With derived from HSE06, and from the study of doping limits (r2SCAN+rVV10, against HSE06's band edges), we obtain for gamma-In2Se3 (space group P61) a span between the two doping limits of 1.69 eV.

Calculations on tetragonal Ga2Pd2Ca (space group I4/mmm) with PBEsol yield a magnetic moment of 0.0 μB/atom.

Calculations on hexagonal PtMg3 (space group P63/mmc) with r2SCAN yield a density of 5.88 g/cm³, an energy above competing phases of 17 meV/atom, a cohesive energy of 3.31 eV/atom and a states at Fermi level of 0.48 per eV per atom.

Calculations on monoclinic Ti4HfN5 (space group C2/m) with r2SCAN yield a shear modulus of 184 GPa and a Young's modulus of 452 GPa. Measurements on Ti0.8Hf0.2N (alloy, Fm-3m) find a Young's modulus of 447 GPa (film, Berkovich nanoindentation).